Compound  Symmetry  System  Functional  Remark  Result  expt.
ordered Ge0.25Sn0.625Si0.125  Cmm2, #35  +3% (001) biaxial strain  rMGGAC  -  density of electronic states g(E) within roughly 0.2 eV on either side of the Fermi level 0.059 states/eV per atom  -
ordered Al0.5Ga0.5  R-3m, #166  lattice parameters set to MgGa values  r²SCAN  -  density of electronic states g(E) within roughly 0.2 eV on either side of the Fermi level 0.361 states/eV per atom; mean Fermi speed 14.66 10⁵ m/s; intraband plasma frequency ωp (isotropic average) 11.01 eV; ab-plane unscreened plasma frequency 11.00 eV; ħω_p,c 11.05 eV; orientationally averaged ρλ figure of merit 6.483 10⁻¹⁶ Ω m²  -
Cu3AsSe4  P-43m, #215  -  PBEsol  -  density of electronic states g(E) within roughly 0.2 eV on either side of the Fermi level 0.412 states/eV per atom; shear modulus (VRH average) 20.78 GPa; VRH-averaged elastic modulus E 56.96 GPa; elastic stiffness constant C11 92.06 GPa; elastic stiffness constant C12 63.65 GPa; elastic stiffness constant C44 26.83 GPa  Cu3AsSe4 (I-42m): shear modulus = 25.2 GPa (298 K, ultrasound), Young's modulus = 70 GPa (298 K)
Zr2MoC2N  P-3m1, #164  -  HSE06  -  density of electronic states g(E) within roughly 0.2 eV on either side of the Fermi level 0.249 states/eV per atom  -
RhTe5  Cmmm  at 1.5 GPa  r²SCAN+rVV10  -  density of electronic states g(E) within roughly 0.2 eV on either side of the Fermi level 0.440 states/eV per atom  -
Lu4N3  I4/mmm  -  PBEsol  -  density of electronic states g(E) within roughly 0.2 eV on either side of the Fermi level 0.278 states/eV per atom; shear modulus (VRH average) 114.4 GPa; VRH-averaged elastic modulus E 273.3 GPa; elastic stiffness constant C11 317.1 GPa; elastic stiffness constant C12 66.98 GPa; elastic stiffness constant C13 67.48 GPa  -
CoGaSn  F-43m, #216  -  rev-vdW-DF2  -  density of electronic states g(E) within roughly 0.2 eV on either side of the Fermi level 0.682 states/eV per atom; mean Fermi speed 5.968 10⁵ m/s  -
rhombohedral lanthanum ferrite  R-3c, #167  -2.4% (0001) biaxial strain  r²SCAN+rVV10  -  density of electronic states g(E) within roughly 0.2 eV on either side of the Fermi level 0.283 states/eV per atom; degree of spin polarisation around EF -27.60 %; largest local spin magnetic moment μ_spin 3.789 Bohr magnetons; strain-induced change in total energy 11.87 meV atom⁻¹; ⟨σ∥⟩ (tension positive) -7.038 GPa  unstrained LaFeO3 (Pnma): ordered moment = 4 μB (for Fe, 290 K, neutron powder diffraction)
Cd4SnSe3Te2  R3m, #160  lattice parameters set to Pb4SnSe3Te2 values  PBEsol  doubtful  density of electronic states g(E) within roughly 0.2 eV on either side of the Fermi level 0.132 states/eV per atom  -
α-iron disilicide  -  uniaxial strain ε = -1% along [001]  HSE06  -  density of electronic states g(E) within roughly 0.2 eV on either side of the Fermi level 0.321 states/eV per atom; mean Fermi speed 3.123 10⁵ m/s; strain-induced change in total energy 1.927 meV atom⁻¹; uniaxial stress (tension positive) -4.919 GPa  -
ZnIn2  I4/mcm, #140  -  WC  -  density of electronic states g(E) within roughly 0.2 eV on either side of the Fermi level 0.366 states/eV per atom  -
ZrHfNbN3  P3m1, #156  -  optB88-vdW  -  density of electronic states g(E) within roughly 0.2 eV on either side of the Fermi level 0.343 states/eV per atom  -
MnIrCoPb  F-43m, #216  external pressure of 12 GPa  HISS  -  density of electronic states g(E) within roughly 0.2 eV on either side of the Fermi level 0.306 states/eV per atom; degree of spin polarisation around EF 0.44 %; largest local spin magnetic moment μ_spin 4.186 Bohr magnetons  -
AlMoPt6  P4/mmm  -  HSE06  -  density of electronic states g(E) within roughly 0.2 eV on either side of the Fermi level 0.530 states/eV per atom  -
BaAlAu2Zn  I-4m2  on the lattice of BaMgAu2Zn  r²SCAN  -  density of electronic states g(E) within roughly 0.2 eV on either side of the Fermi level 0.466 states/eV per atom; intraband plasma frequency ωp (isotropic average) 5.129 eV; ab-plane unscreened plasma frequency 5.815 eV; ħω_p,c 3.358 eV; orientationally averaged ρλ figure of merit 15.08 10⁻¹⁶ Ω m²; ρλ figure of merit for basal-plane transport 12.02 10⁻¹⁶ Ω m²  -
VWNbRu  F-43m, #216  -  HSE06  -  density of electronic states g(E) within roughly 0.2 eV on either side of the Fermi level 0.257 states/eV per atom  -
Mo5IrAl2  P-4m2, #115  -  vdW-DF2  -  density of electronic states g(E) within roughly 0.2 eV on either side of the Fermi level 0.660 states/eV per atom  -
RhTeS2  C2/m, #12  +0.8% (001) biaxial strain  HISS  -  density of electronic states g(E) within roughly 0.2 eV on either side of the Fermi level 0.242 states/eV per atom; mean Fermi speed 7.308 10⁵ m/s; strain-induced change in total energy 1.682 meV atom⁻¹; ⟨σ∥⟩ (tension positive) 1.604 GPa  -
distrontium cuprate  Immm, #71  +1.2% (001) biaxial strain  HSE06  -  density of electronic states g(E) within roughly 0.2 eV on either side of the Fermi level 0.087 states/eV per atom; strain-induced change in total energy 2.229 meV atom⁻¹; ⟨σ∥⟩ (tension positive) 2.002 GPa  -
PdAuCu  I4mm, #107  lattice parameters set to PdAuAg values  SOGGA11  -  density of electronic states g(E) within roughly 0.2 eV on either side of the Fermi level 0.475 states/eV per atom; mean Fermi speed 6.813 10⁵ m/s  -
Sc2AlHg  Fm-3m, #225  lattice parameters set to Sc2AlIn values  MS0  -  density of electronic states g(E) within roughly 0.2 eV on either side of the Fermi level 0.694 states/eV per atom; mean Fermi speed 3.542 10⁵ m/s  -
Ti3Rh  Pm-3m, #221  -  HSE06  -  density of electronic states g(E) within roughly 0.2 eV on either side of the Fermi level 0.843 states/eV per atom; mean Fermi speed 3.487 10⁵ m/s  -
YTiNbIr2  I-4m2  -  r²SCAN+D3(BJ)-ATM  -  density of electronic states g(E) within roughly 0.2 eV on either side of the Fermi level 0.644 states/eV per atom  -
Ti4AlGeN2  P-6m2  -  SOGGA11  -  density of electronic states g(E) within roughly 0.2 eV on either side of the Fermi level 0.506 states/eV per atom  -
LaScNi2Ga2  P-3m1, #164  lattice parameters set to LaScNi2Sn2 values  WC  doubtful: a control may not isolate what it is meant to, or may not be quite as described  density of electronic states g(E) within roughly 0.2 eV on either side of the Fermi level 0.790 states/eV per atom  -
Zr3CuZn2  P4mm, #99  -  HSE06  -  density of electronic states g(E) within roughly 0.2 eV on either side of the Fermi level 0.440 states/eV per atom  -
Ta4W  I4/m  -  LDA  -  density of electronic states g(E) within roughly 0.2 eV on either side of the Fermi level 1.084 states/eV per atom  -
Ta2V2CN3  Pm, #6  -  r²SCAN  -  density of electronic states g(E) within roughly 0.2 eV on either side of the Fermi level 0.511 states/eV per atom  -
Mg2AuAg  P4/mmm, #123  -  optB88-vdW  -  density of electronic states g(E) within roughly 0.2 eV on either side of the Fermi level 0.276 states/eV per atom; mean Fermi speed 12.24 10⁵ m/s  -
SrMgIn2Zn2  P-3m1, #164  lattice parameters set to SrMgAg2Zn2 values  AM05  -  density of electronic states g(E) within roughly 0.2 eV on either side of the Fermi level 0.362 states/eV per atom  -
HfZr3Pd2  P4mm  at 2 GPa  PBEsol  -  density of electronic states g(E) within roughly 0.2 eV on either side of the Fermi level 0.666 states/eV per atom  -
In4BiSb3  I4mm  at 0.5 GPa  sX-LDA  -  density of electronic states g(E) within roughly 0.2 eV on either side of the Fermi level 0.252 states/eV per atom  -